Calculations on MnB4 [Immm] with PBEsol+DMFT yield a largest long-lived d-shell local moment in the paramagnetic state of 0.462 μB, a maximum short-time (τ = 0) d-shell moment of 1.798 μB and a quasiparticle mass enhancement factor m*/m_b of 2.006.
With DFT-PBEsol, we obtain for scheelite-type CaMoO4 [I41/a] (-2% biaxial strain in the (001) plane) an ε(0) of 11.7. Experiment gives unstrained CaMoO4 (scheelite, tetragonal, I41/a) a static permittivity of 10.79 (ceramic, microwave dielectric measurement).
Calculations on As2SO2 [C2] (+3% biaxial strain in the (001) plane) with PET-MAD-S 1.6+D3(BJ) (machine-learned potential) yield an energy difference ΔE with respect to the unstrained lattice of 8.120 meV per atom and a ⟨σ_∥⟩ (tension positive) of 2.113 GPa.
With DFT-PBEsol, we obtain for La2Zr2O7 pyrochlore (under 6 GPa) a cell volume per atom of 13.6 A^3/atom. Experimentally, La2Zr2O7 (Fd-3m) at ambient pressure has a volume of 14.26 Å³/atom (diffraction).
With DFT (r2SCAN), we obtain for ordered Cd0.25Mg0.75O [R-3m] an electron effective mass m* of 0.40 mₑ.
Calculations on Lu2NiO4 [Fmmm] with DFT (r2SCAN) (remark: doubtful) yield an electron effective mass m* of 0.38 mₑ.
With DFT (LDA), we obtain for MnPd8 [I4/mmm] (non-spin-polarized) (remark: doubtful: it includes the strain energy of another functional's geometry) an energy referenced to the solution from a ferromagnetic initial guess of 999.4 meV per Mn atom.
With PBEsol+SOC, we obtain for ReCo2Si [Fm-3m] a near-Fermi-level density of states (DOS, window half-width ≈ 0.2 eV) of 1.674 states/eV per atom, a largest single-site spin moment (m_max) of 0.978 μB and a magnitude of the largest atomic orbital magnetic moment of 0.089 μB.
With optB86b-vdW, we obtain for Zn3S2Se [P6_3mc] (under 2 GPa) a theoretical lowest direct bandgap of 1.595 eV.
With PET-OMat-S+D3(BJ) (machine-learned potential), we obtain for InAgSe2 [P-421m] (on the lattice of YAgSe2) a Hill shear modulus of 13.03 GPa, an E_VRH of 36.07 GPa, a C11 of 67.49 GPa, a C12 of 46.02 GPa, a C13 of 42.86 GPa and a C33 of 66.77 GPa.
Calculations on Mn2FeAl3 [P4/mmm] (-1% biaxial strain in the (001) plane) with DFT-PBEsol yield a strain perpendicular to the (001) plane of 1.279 %.
With PBEsol+DMFT, we obtain for MnCr2GeSe6 [R3] a largest long-lived d-shell local moment in the paramagnetic state of 4.009 μB and a maximum short-time (τ = 0) d-shell moment of 4.114 μB.
Calculations on AgCu2SbSe4 [I-42m] with DFT-PBEsol yield a B_0 of 64 GPa.
Calculations on Ba2ZnAsBi [P2_1/m] ((010) in-plane biaxial strain of -3%, no out-of-plane cell relaxation) with hybrid DFT (HSE06) yield an average nearest-neighbor distance of 2.748 Å, a minimum distance from Bi to its nearest neighbors of 2.779 Å and a distance from bismuth to the furthest atom in its first coordination sphere of 2.779 Å.
Calculations on Sr3Fe2O4Br2 [I4/mmm] (on the lattice of Sr3Fe2O4Cl2) with hybrid DFT (HSE06) (remark: doubtful: the run may have ended in a false, metastable or unconverged electronic or spin state) yield a theoretical E_gap of 0.00 eV.
With DFT (r2SCAN), we obtain for WCoFe6 [Fmmm] a magnetic moment of 1.76 μB/atom.